Rh2MoO6 (space group P42/mnm), mobile electrons by HSE06 + spin-orbit coupling → Seebeck coefficient (1e+18 cm⁻³ doping, 900 K) -213 μV K⁻¹, Seebeck coefficient (1e+19 cm⁻³ doping, 900 K) -308 μV K⁻¹, Seebeck coefficient (1e+20 cm⁻³ doping, 900 K) -249 μV K⁻¹, Seebeck coefficient (1e+21 cm⁻³ doping, 900 K) -138 μV K⁻¹
Ba3Sr4O7 (space group Immm) by r2SCAN meta-GGA → position of the strongest Raman peak 240 cm^-1, integrated intensity of the strongest Raman line as a percentage of the total 32, absolute Raman scattering efficiency of the strongest line 9.1 ×10⁻⁹ per cm per sr, Raman scattering efficiency dS/dΩ summed over all modes 28 ×10⁻⁹ per cm per sr, orientationally averaged clamped-ion permittivity 3.70
YBiSe3 (space group R3m), at a temperature of 300 K by r2SCAN+rVV10 → phonon frequency below which 50% of the heat is carried 33 cm^-1, phonon frequency below which 90% of the heat is carried 88 cm^-1
Mg5SeS4 (space group I4/mmm) by r2SCAN meta-GGA → root-mean-square displacement of Mg along one axis at 0 K 0.060 angstrom, root-mean-square displacement of Se along one axis at 0 K 0.041 angstrom, root-mean-square displacement of S along one axis at 0 K 0.051 angstrom
La2ScGaO6 (space group P21/c), at 300 K by r2SCAN meta-GGA → lattice thermal conductivity along the a axis 5.2 W/mK, κ_lat (b axis) 4.0 W/mK, c-axis lattice thermal conductivity 5.1 W/mK
orthorhombic BeSiN2 (space group Pna21), mobile electrons by HSE06 + spin-orbit coupling → Seebeck coefficient (1e+18 cm⁻³ doping, 600 K) -548 μV K⁻¹, Seebeck coefficient (1e+19 cm⁻³ doping, 600 K) -352 μV K⁻¹, Seebeck coefficient (1e+20 cm⁻³ doping, 600 K) -169 μV K⁻¹, Seebeck coefficient (1e+21 cm⁻³ doping, 600 K) -82 μV K⁻¹
delta′-Ti2N (space group I41/amd) by r2SCAN meta-GGA → pressure coefficient dω/dp of the highest optical phonon 3.8 cm-1/GPa, Grueneisen coefficient of the highest-lying vibrational mode 1.13, minimum mode Grüneisen parameter γ_min (ω ≥ 50 cm-1) 0.47, K 191 GPa
rock-salt AgCl by r2SCAN meta-GGA → absolute Raman scattering efficiency of the strongest line 0 ×10⁻⁹ per cm per sr, Raman scattering efficiency dS/dΩ summed over all modes 0 ×10⁻⁹ per cm per sr, orientationally averaged clamped-ion permittivity 4.52 [experiment: electronic permittivity = 3.97]
AgNiPd2O6 (space group C2/m), at 600 K by r2SCAN+U → lattice thermal conductivity 3.2 W/mK, isotopically pure κph 3.2 W/mK, lattice thermal conductivity at a crystallite size of 100 nm 3.0 W/mK, phonon thermal diffusivity 1.1 mm²/s, volumetric specific heat at constant volume 2.92 MJ/(m³ K), heat-capacity-weighted anharmonic linewidth-to-frequency ratio in percent 4.0
Li2ZnSnS4 (space group Pc), electrons by HSE06 + spin-orbit coupling → Seebeck coefficient (1e+18 cm⁻³ doping, 900 K) -595 μV K⁻¹, Seebeck coefficient (1e+19 cm⁻³ doping, 900 K) -400 μV K⁻¹, Seebeck coefficient (1e+20 cm⁻³ doping, 900 K) -228 μV K⁻¹, Seebeck coefficient (1e+21 cm⁻³ doping, 900 K) -116 μV K⁻¹
Al5As3Se3 (space group Pmm2) by r2SCAN meta-GGA → frequency ω of the strongest infrared-active mode 360 cm^-1, highest infrared intensity among the vibrational modes 789 km/mol, summed IR intensity ΣI_IR 3912 km/mol, highest longitudinal-optic (LO) polar mode frequency 430 cm^-1
ZnAlON (space group Pmc21) by r2SCAN meta-GGA → root-mean-square displacement of Zn along one axis at 298 K 0.076 angstrom, root-mean-square displacement of Al along one axis at 298 K 0.062 angstrom, root-mean-square displacement of O along one axis at 298 K 0.069 angstrom, root-mean-square displacement of N along one axis at 298 K 0.068 angstrom
Sr2ScTaO6 (space group C2/m) by r2SCAN meta-GGA → E_above_hull 0.0 meV per atom, cohesive energy 6.76 eV/atom, mass density 6.30 g/cm³, formation enthalpy with spin-orbit coupling -3.500 eV/atom
ZnO (space group P63mc) by r2SCAN meta-GGA (remark: signs depend on the cell's orientation) → Pockels coefficient r33 4.25 pm/V, Pockels coefficient r13 -2.14 pm/V, Pockels coefficient r51 -1.95 pm/V
LiSrBO3 (space group P21/c), at a temperature of 300 K by r2SCAN meta-GGA → median mean free path Λ of thermal energy carriers 25 nm, median speed of heat-carrying phonons 2.9 km s⁻¹, median lifetime of the phonons responsible for heat conduction 7.2 ps
NiGe (space group P63/mmc) by r2SCAN meta-GGA → average vibrational frequency of the nickel atoms 195 cm^-1, average vibrational frequency of the germanium atoms 162 cm^-1
clinopyroxene-type LiVO3, mobile electrons by HSE06 + spin-orbit coupling (remark: The electrons are so heavy that they may hop rather than move in bands, which the calculation assumes) → Seebeck coefficient (1e+18 cm⁻³ doping, 300 K) -727 μV K⁻¹, Seebeck coefficient (1e+19 cm⁻³ doping, 300 K) -529 μV K⁻¹, Seebeck coefficient (1e+20 cm⁻³ doping, 300 K) -331 μV K⁻¹, Seebeck coefficient (1e+21 cm⁻³ doping, 300 K) -140 μV K⁻¹
AgAlSiS4 (space group I-4), holes by r2SCAN + spin-orbit coupling → Seebeck coefficient (1e+18 cm⁻³ doping, 300 K) 710 μV K⁻¹, Seebeck coefficient (1e+19 cm⁻³ doping, 300 K) 512 μV K⁻¹, Seebeck coefficient (1e+20 cm⁻³ doping, 300 K) 319 μV K⁻¹, Seebeck coefficient (1e+21 cm⁻³ doping, 300 K) 148 μV K⁻¹
Ba2ScAlTe5 (space group Cmc21) by r2SCAN+rVV10 (remark: without LO-TO splitting) → highest Γ-point phonon frequency 357 cm^-1
cubic antiperovskite K3OI, at a temperature of 300 K by r2SCAN+rVV10 → phonon frequency below which 50% of the heat is carried for a grain size of 100 nm 70 cm^-1, phonon frequency below which 90% of the heat is carried for a grain size of 100 nm 201 cm^-1
Cr3O4 (space group I41/amd) by r2SCAN+U → highest phonon frequency ω_max 664 cm^-1, zone-center wavenumber νLO of the highest longitudinal mode 657 cm^-1, arithmetic mean of the phonon frequencies 389 cm^-1, Debye temperature θD from the average phonon frequency 746 K, largest gap in the phonon spectrum 0 cm^-1, ZPE 72.3 meV per atom
alpha-Cs3Sb2Cl9 (space group P-3m1) by r2SCAN+rVV10 and r2SCAN → frequency ω of the strongest infrared-active mode 167 cm^-1, highest infrared intensity among the vibrational modes 1760 km/mol, summed IR intensity ΣI_IR 3534 km/mol, highest longitudinal-optic (LO) polar mode frequency 292 cm^-1
Cd2TeS (space group I-42d) by r2SCAN + spin-orbit coupling → undoped a-axis Seebeck coefficient at 600 K -748 μV K⁻¹, undoped a-axis Seebeck coefficient at 900 K -504 μV K⁻¹, c-axis Seebeck coefficient αc (undoped, T = 600 K) -655 μV K⁻¹, c-axis Seebeck coefficient αc (undoped, T = 900 K) -457 μV K⁻¹
Ag2ZnSnTe2S2 (space group Fmm2), electrons by HSE06 + spin-orbit coupling → peak thermoelectric power factor per relaxation time at 300 K 2.9 ×10¹⁰ W/(m K² s), peak thermoelectric power factor per relaxation time at 600 K 11 ×10¹⁰ W/(m K² s), peak thermoelectric power factor per relaxation time at 900 K 22 ×10¹⁰ W/(m K² s)